At the DFT (r2SCAN) level, Ba4GdCu3O9 (space group Pm-3n, #223) shows a computed band-gap energy of 0.00 eV.

According to DFT (r2SCAN), La2RuN3(101) (space group Immm, #71) has a surface energy σ of 1.32 J m⁻².

According to DFT (r2SCAN), Mg2Si5N8 (space group Pmn21) has a ΔHf of -1.20 eV atom⁻¹.

At the DFT (r2SCAN) level, Mn2Fe7(01-16) (space group P-3m1, #164) shows a workfunction of 4.03 eV.

At the the RPA on the spins' coupling (on r2SCAN+U's orbitals) level, CaCuF4 (space group I4/mcm, #140) (remark: too small to rank the orders) shows a RPA energy gain of ferromagnetic over antiparallel alignment of 1 meV per magnetic atom.

At the DFT (r2SCAN) level, FeNi4Zn3 (space group P4/mmm, #123) shows a shear modulus of 64 GPa and a Young's modulus (Y) of 171 GPa.

At the hybrid DFT (HSE06) level, YBr2Cl (space group C2/m, #12) shows a computed band-gap energy of 5.00 eV.

At the DFT (r2SCAN) level, Sc6Co2Ge (space group Immm, #71) shows a magnetization M of 0.00 μB per atom.

According to G0W0 from r2SCAN (with r2SCAN's spin-orbit coupling added), PdSO3 (space group P21/m) has a computed lowest direct energy gap at the G0W0 level including spin–orbit interaction of 3.36 eV and a computed energy difference between the lowest direct and fundamental quasiparticle gaps (G₀W₀ including spin–orbit coupling) of 0.17 eV.

According to PBEsol+DMFT at 600 K, paramagnetic, 6H hexagonal perovskite Ba3Cr2MoO9 has a highest DMFT-calculated instantaneous local moment along the quantization axis of 3.03 μ_B, a largest long-lived local moment of the paramagnet along a single axis from dynamical mean-field theory of 2.85 μ_B and a computed energy gap of the paramagnetic state from dynamical mean-field theory of 1.62 eV.

According to hybrid DFT (HSE06), GaAlAsP (space group R3m) has a computed smallest direct band-gap energy Eg,dir of 2.10 eV.

At the DFT (r2SCAN) level, tetragonal dizinc titanate shows a V/N of 10.8 Å3/atom. When it is measured, the volume is 10.81 Å³/atom (diffraction).

According to DFT (r2SCAN), NaHfSe2 (space group P-3m1) has a ΔHf of -1.45 eV atom⁻¹.

According to DFT (r2SCAN), Ca2ScRuO6 (space group P21/c) has a V/N of 11.8 Å3/atom.

According to the RPA on the volume (on r2SCAN's orbitals), RbBaSiO3(OH) (space group P2_1, #4) has a V0 (RPA) of 15.75 Å3/atom.

At the DFT (r2SCAN) level, the (210) surface of KAg9Al2 (space group I41/amd) shows a surface energy σ of 0.78 J m⁻².

At the DFT (r2SCAN) level, BaMg2S3 (space group Cmcm, #63) shows a computed band-gap energy of 3.36 eV.

At the DFT (r2SCAN) level, ZrNi2Al5 (space group I4/mmm, #139) shows a shear modulus of 95 GPa and a Young's modulus (Y) of 230 GPa.

At the r2SCAN+rVV10 level, ordered CdSe0.75S0.25 (space group Pmn2_1, #31) shows a magnetization M of 0.00 μB per atom.

According to DFT (r2SCAN), ZrNb3C4 (space group R-3m) has a mass density of 7.44 g/cm³, an energy relative to the most stable decomposition products of 9 meV/atom, a cohesive energy per atom of 7.66 eV atom⁻¹ and a DOS(EF) of 0.34 per eV per atom.

At the diffusion Monte Carlo on cohesion (with LDA's fixed nodes, against r2SCAN) level, rubidium calcium tribromide (RbCaBr3) (space group Pnma, #62) shows a DMC correction to the cohesive energy of 0.11 eV atom⁻¹.

At the DFT (r2SCAN) level, potassium pyrosulphate (K2S2O7) (space group C2/c, #15) shows a ΔHf of -1.81 eV atom⁻¹. As measured, it has a formation enthalpy of -474.2 kcal/mol, or -1.869 eV/atom.

At the DFT (r2SCAN) level, MoZnAl2(100) (space group I4/mmm, #139) shows a surface energy σ of 2.15 J m⁻².

According to hybrid DFT (HSE06), ZrSi2O6 (space group C2/c, #15) has a computed band-gap energy of 6.79 eV.